Simulation summary

We ran PBE on VTi2NbO8 (Cmm2) and found that its formation energy per atom is -2.77 eV/atom.
We ran PBEsol on a 2D slab of GaSb3SeTe5 and found that its calculated Eg (direct) is 0.567 eV.
We ran LDA on BaSrZr2O6 (R3m) and found that its atomic volume is 14.0 Å^3/atom.
When Hf2SSe3 (P3m1) is calculated with PBEsol, the calculated bandgap is 0.28 eV. In the lab, Hf2SSe3 (alloy, P-3m1) shows a band gap of 1.35 eV (300 K, optical absorption edge).
We ran r2SCAN on ZrHf (P-6m2) (-4.5% equibiaxial strain in (0001), other strain components zero) and found that its average DOS within approximately ±0.2 eV of the Fermi level is 0.805 states/eV per atom, its ⟨vF⟩ is 3.614 10⁵ m/s, its total energy per atom referenced to zero strain is 76.86 meV/atom and its direction-averaged in-plane stress σip (positive for tension) is -12.83 GPa.
We ran GFN1-xTB (tight binding) on CuAgBr2 (R3m) (-2% uniaxial strain along [0001]) and found that its calculated Eg (direct) is 2.185 eV.
We ran LDA on Ti2Zr3Pb5O15 (R3m) (under biaxial strain of +2.4% in the (0001) plane) and found that its calculated bandgap is 2.44 eV.
We ran PBEsol on Ga2Al2Pd7 (P-6m2) and found that its average DOS within approximately ±0.4 eV of the Fermi level is 0.378 states/eV per atom.
When Al2Cu2Ti3 (I4mm) is calculated with EAM (force field), the G_VRH is 29.43 GPa, the E_Hill is 78.08 GPa, the elastic tensor component C11 is 136.7 GPa, the elastic tensor component C12 is 43.49 GPa, the elastic tensor component C13 is 68.05 GPa and the elastic tensor component C33 is 72.36 GPa.
When MoAsF (P-6m2) is calculated with PBE+D3(BJ), the atomic volume is 15.4 Å^3/atom.
When TaWMo2N4 (Pmm2) is calculated with r2SCAN+rVV10, the average DOS within approximately ±0.2 eV of the Fermi level is 0.451 states/eV per atom.
We ran PW91 on 6H-SiC (initial structure: P63mc, variant 2) (remark: doubtful: it includes the strain energy of another functional's geometry) and found that its formation energy per atom is -0.26 eV/atom. Measurements on SiC (P63mc) find a formation enthalpy of -65.2 kJ/mol (6H, 298 K).
We ran PBEsol on InFeCo2 (P4/mmm) (remark: doubtful) and found that its average DOS within approximately ±0.2 eV of the Fermi level is 0.356 states/eV per atom and its degree of spin polarisation around EF is 20.00 %.
When Hf6CN5 (C2/m) (uniaxial strain ∥ [100]: -0.8%) is calculated with r2SCAN, the atomic volume is 11.6 Å^3/atom.
We ran Stillinger-Weber (force field) on Zn2HgSeTe2 (P3m1) and found that its incompressibility is 56 GPa.
When Co6TaTi (P4/mmm) is calculated with EAM (force field) (remark: without LO-TO splitting), the highest Γ-point phonon frequency is 325 cm⁻¹.